DFT results

## orthorhombic CdSnAsP (I212121)
HSE results
calculated smallest direct gap: 0.75 eV

## orthorhombic VSiO4 (Cmcm)
HSE results
calculated smallest direct gap: 3.59 eV

## rhombohedral indium sulfide (InS) (R-3m)
HSE results
calculated smallest direct gap: 1.38 eV
expt.: InS (orthorhombic, Pnnm): smallest direct gap 2.58 eV (single crystal, 10 K, optical absorption)

## orthorhombic CdGaAsS (Pmm2)
HSE results
calculated smallest direct gap: 1.18 eV
volumetric mass density: 4.98 g cm⁻³